Computed values

LaWN3 (lanthanum tungsten nitride) (No. 38)
functional: HSE06
theoretical band gap with spin-orbit coupling: 0.00 eV
observed: LaWN3 (R3c): band gap = 1.2 eV (powder)

YPdGe2 (Cmcm)
functional: r2SCAN
resistivity times mean free path along worst axis: 41.4 ×10⁻¹⁶ Ω m²